Calculated properties

Crystal	Symmetry	Case	Functional	Average volume per atom [Å³ per atom]	experimental value
LaOs4As12	Im-3	-2.4% uniaxial strain along [111]	DFT-r2SCAN	18.4	-
Co5 Fe1 Pd1	R3m, no. 160	-1.6% uniaxial strain along [11-20]	DFT-PBEsol	11.2	-
HfPtS2Se2	Cm	-	optB88-vdW	22.2	-
At2 Cl1 La1	R3m, no. 160	+2% biaxial strain in the (0001) plane	rev-vdW-DF2	39.8	-
MgTa2O6	P42/mnm	-4.5% biaxial strain in the (001) plane	DFT-PBEsol	10.7	unstrained MgTa2O6 (P42/mnm): volume = 11.38 Å³/atom (diffraction)
N1 Pt1 Ti2 V1	P4/mmm, no. 123	-1% biaxial strain in the (110) plane	DFT-PBEsol	12.7	-
ordered GaAs0.5Sb0.5	Amm2, no. 38	-	DFT-r2SCAN	25.8	-
C1 Ga2 Hf6	P4/mmm, no. 123	-	DFT-r2SCAN	18.5	-
Bi1 In2 Sb1	P21/m, no. 11	-0.75% biaxial strain in the (100) plane	DFT-PBEsol	28.3	-
SrCu2SiTe4	I222	-	SOGGA	26.9	-
Mg6S3Se2Te	R3m	-	DFT-r2SCAN	25.4	-
Cu7 Sn3	C2/m, no. 12	+1.5% uniaxial strain along [001]	DFT-PBEsol	14.6	-
Ir4In3Sn3	P2/m	-	PET-MAD-S 1.6 (machine-learned potential)	19.5	-
Ba2 O4 Si1	P21/m, no. 11	-3.6% biaxial strain in the (100) plane	DFT-PBEsol	16.9	unstrained Ba2 O4 Si1 (Pnma): volume = 15.84 Å³/atom (diffraction)
Sb4TeSe3Cl4	P3m1	-2.4% biaxial strain in the (0001) plane	BEEF-vdW	31.4	-
Al1 Cu1 Te2	I-42d, no. 122	-3% biaxial strain in the (001) plane	DFT-PBEsol	26.2	-
As1 Ga3 Te3	R3m, no. 160	-	PET-OMAD-S (machine-learned potential)	26.5	-
Ag9 Zn1	P4/m, no. 83	-	DFT-PBEsol	16.4	-
As2 Ga6 In1 Sb5	R3m, no. 160	+3% biaxial strain in the (0001) plane	SevenNet-0 (machine-learned potential)	30.1	-
CsCl-type SrSe	Pm-3m	-	DFT-HSE06	27.5	SrSe (Fm-3m): volume = 30.23 Å³/atom (diffraction)
Au1 Ca1 In1	Pnma, no. 62	at 1 GPa	DFT-PBEsol	23.0	Au1 Ca1 In1 (Pnma) at ambient pressure: volume = 23.72 Å³/atom (diffraction)
Al1 Au1 La1	C2/m, no. 12	-	DFT-PBEsol	24.3	-
Al1 H5 Na2	P4/mmm, no. 123	+3.6% biaxial strain in the (110) plane	AM05	12.9	-
VSCl	C2/m	-0.8% uniaxial strain along [010]	r2SCAN+D3(BJ)	18.1	-